Ba4OCl6 (P63mc): theory against experiment

### Density
| source | value | notes |
|---|---|---|
| r2SCAN | 3.91 g/cm³ | calculated |
| HSE06 | 3.89 g/cm³ | calculated |
| r2SCAN+rVV10 | 4.01 g/cm³ | calculated |
| lab | 3.98 g/cm³ | single crystal, directly measured density, direct density measurement |
| lab | 4.01 g/cm³ | single crystal, X-ray density, X-ray diffraction |

### Volume
| source | value | notes |
|---|---|---|
| HSE06 | 30.2 Å³/atom | calculated |
| r2SCAN | 30.01 Å³/atom | calculated |
| r2SCAN+rVV10 | 29.29 Å³/atom | calculated |
| lab | 29.31 Å³/atom | diffraction |